Computed values

Calculations on SnSi3CGe3 (space group Pmm2) with r²SCAN yield a unit-cell edge length a of 3.839 Å, a cell parameter along the b axis of 7.580 Å, a lattice parameter c of 5.421 Å, a crystal density of 4.557 g/cc and an average nearest-neighbour interatomic distance of 2.179 Å.
Calculations on IrPtSn4 (space group P4/mmm) with r²SCAN yield a unit-cell edge length a of 4.537 Å, a lattice parameter c of 6.408 Å, a crystal density of 10.85 g/cc, an average nearest-neighbour interatomic distance of 2.767 Å, a shortest Ir nearest-neighbour distance of 2.761 Å and a distance from iridium to the furthest atom in its first coordination sphere of 2.761 Å.
Calculations on Cs2Al2As2S (space group C2/m) (at 8 GPa) with HSE yield a unit-cell edge length a of 12.62 Å, a cell parameter along the b axis of 3.879 Å, a lattice parameter c of 8.440 Å, a crystal density of 4.827 g/cc, an average nearest-neighbour interatomic distance of 2.571 Å and a shortest As nearest-neighbour distance of 2.425 Å.
Calculations on lithium orthoniobate (Li3NbO4) (space group I4/mmm) (+1.5% isotropic strain within the (110) plane) with r²SCAN yield a unit-cell edge length a of 4.123 Å, a lattice parameter c of 8.580 Å, a crystal density of 4.048 g/cc, an average nearest-neighbour interatomic distance of 2.008 Å, a shortest O nearest-neighbour distance of 1.911 Å and a distance from oxygen to the furthest atom in its first coordination sphere of 2.379 Å.
Calculations on B7P2As3Sb2 (space group R3m) (+1.2% isotropic strain within the (11-20) plane) with r²SCAN yield a unit-cell edge length a of 3.461 Å, a lattice parameter c of 59.69 Å, a crystal density of 4.911 g/cc, an average nearest-neighbour interatomic distance of 2.062 Å, a shortest Sb nearest-neighbour distance of 2.170 Å and a distance from antimony to the furthest atom in its first coordination sphere of 2.318 Å.
With r²SCAN, we obtain for YPdAs (space group P6_3mc) a unit-cell edge length a of 4.308 Å, a lattice parameter c of 7.436 Å, a crystal density of 7.509 g/cc and an average nearest-neighbour interatomic distance of 2.676 Å.
Calculations on In4BiSb3 (space group I4mm) with r²SCAN yield a unit-cell edge length a of 6.804 Å, a lattice parameter c of 10.53 Å, a crystal density of 7.041 g/cc, an average nearest-neighbour interatomic distance of 2.995 Å, a shortest Sb nearest-neighbour distance of 2.983 Å and a distance from antimony to the furthest atom in its first coordination sphere of 2.993 Å.
With r²SCAN, we obtain for In4NP2As (space group Amm2) a unit-cell edge length a of 4.036 Å, a cell parameter along the b axis of 8.151 Å, a lattice parameter c of 11.47 Å, a crystal density of 5.369 g/cc and an average nearest-neighbour interatomic distance of 2.379 Å.
When BaAg2GeS4 (tetragonal, I-42m) is measured, the density is 4.898 g/cm³ (calculated from X-ray cell). Calculations on BaAg2GeS4 (space group I222) with r²SCAN yield a unit-cell edge length a of 6.744 Å, a cell parameter along the b axis of 7.035 Å, a lattice parameter c of 8.060 Å, a crystal density of 4.811 g/cc and an average nearest-neighbour interatomic distance of 2.423 Å.
Calculations on V4InC2As (space group P-6m2) with r²SCAN yield a unit-cell edge length a of 3.057 Å, a lattice parameter c of 12.38 Å, a crystal density of 6.922 g/cc and an average nearest-neighbour interatomic distance of 2.210 Å.
Measurements on Lu2Si2O7 (thortveitite type, monoclinic, C2/m) find a density of 6.23 g/cm³. With r²SCAN, we obtain for Lu2Si2O7 (space group Fd-3m) a unit-cell edge length a of 9.511 Å, a crystal density of 7.999 g/cc and an average nearest-neighbour interatomic distance of 1.879 Å.
Calculations on GeSi2C2Sn (space group I-4m2) with GGA-PBEsol yield a unit-cell edge length a of 3.475 Å, a lattice parameter c of 15.21 Å, a crystal density of 4.910 g/cc and an average nearest-neighbour interatomic distance of 2.072 Å.
Calculations on SrCr2C2 (space group I4/mmm) with r²SCAN yield a unit-cell edge length a of 3.676 Å, a lattice parameter c of 10.77 Å, a crystal density of 4.921 g/cc, an average nearest-neighbour interatomic distance of 2.244 Å, a shortest Sr nearest-neighbour distance of 3.223 Å and a distance from strontium to the furthest atom in its first coordination sphere of 3.676 Å.
With r²SCAN, we obtain for Sn2GeSi (space group Pmm2) (+1.5% isotropic strain within the (001) plane) a unit-cell edge length a of 4.306 Å, a cell parameter along the b axis of 4.363 Å, a lattice parameter c of 6.041 Å, a crystal density of 4.948 g/cc, an average nearest-neighbour interatomic distance of 2.577 Å and a shortest Sn nearest-neighbour distance of 2.624 Å.
With GGA-PBEsol, we obtain for Sr4Sc4In3Ga (space group I4mm) (+2% uniaxial strain along [110]) a unit-cell edge length a of 6.999 Å, a lattice parameter c of 14.98 Å, a crystal density of 4.275 g/cc, an average nearest-neighbour interatomic distance of 3.009 Å, a shortest In nearest-neighbour distance of 2.926 Å and a distance from indium to the furthest atom in its first coordination sphere of 3.671 Å.
With HSE, we obtain for K4Cu4SeS3 (space group Imm2) (+1.2% isotropic strain within the (010) plane) a unit-cell edge length a of 4.101 Å, a cell parameter along the b axis of 18.98 Å, a lattice parameter c of 7.112 Å, a crystal density of 3.513 g/cc, an average nearest-neighbour interatomic distance of 2.672 Å and a shortest Cu nearest-neighbour distance of 2.283 Å.
In experiments on TiFe2Sn (Fm-3m), a = 6.062 Å (polycrystal, 95.68% dense, 295 K, powder X-ray diffraction). Calculations on Heusler TiFe2Sn (space group Fm-3m) with r²SCAN yield a unit-cell edge length a of 5.990 Å, a crystal density of 8.601 g/cc, an average nearest-neighbour interatomic distance of 2.594 Å and a mean nearest-neighbour (NN) distance of titanium for a coordination number of 8 of 2.594 Å.
Calculations on Cu2ZnSiSSe3 (space group Cm) (+0.8% isotropic strain within the (001) plane) with HSE yield a unit-cell edge length a of 7.762 Å, a cell parameter along the b axis of 7.829 Å, a lattice parameter c of 6.685 Å, a crystal density of 4.891 g/cc, an average nearest-neighbour interatomic distance of 2.278 Å and a shortest Se nearest-neighbour distance of 2.295 Å.
With r²SCAN, we obtain for Cd4S3Se (space group I4/mmm) a unit-cell edge length a of 5.517 Å, a lattice parameter c of 11.02 Å, a crystal density of 6.188 g/cc and an average nearest-neighbour interatomic distance of 2.727 Å.
Calculations on HfZr4Ag (space group P4/mmm) with r²SCAN yield a unit-cell edge length a of 3.193 Å, a lattice parameter c of 12.99 Å, a crystal density of 8.169 g/cc and an average nearest-neighbour interatomic distance of 3.103 Å.
Calculations on ScAlN2 (space group R3m) (at 16 GPa) with r²SCAN yield a unit-cell edge length a of 3.165 Å, a lattice parameter c of 15.89 Å, a crystal density of 3.612 g/cc, an average nearest-neighbour interatomic distance of 1.898 Å, a shortest Al nearest-neighbour distance of 1.842 Å and a distance from aluminum to the furthest atom in its first coordination sphere of 1.914 Å.
With r²SCAN, we obtain for Ge2Si (space group I4_1/amd) a unit-cell edge length a of 3.954 Å, a lattice parameter c of 16.71 Å, a crystal density of 4.407 g/cc, an average nearest-neighbour interatomic distance of 2.404 Å, a shortest Si nearest-neighbour distance of 2.404 Å and a distance from silicon to the furthest atom in its first coordination sphere of 2.404 Å.
Calculations on LiLa2AuO2Te2 (space group P-4m2) (-0.75% isotropic strain within the (001) plane) with r²SCAN yield a unit-cell edge length a of 4.208 Å, a lattice parameter c of 9.774 Å, a crystal density of 7.377 g/cc, an average nearest-neighbour interatomic distance of 2.604 Å, a shortest Te nearest-neighbour distance of 2.799 Å and a distance from tellurium to the furthest atom in its first coordination sphere of 2.799 Å.
With r²SCAN, we obtain for Y6Al2O (space group Fm-3m) a unit-cell edge length a of 9.565 Å, a crystal density of 4.580 g/cc and an average nearest-neighbour interatomic distance of 2.589 Å.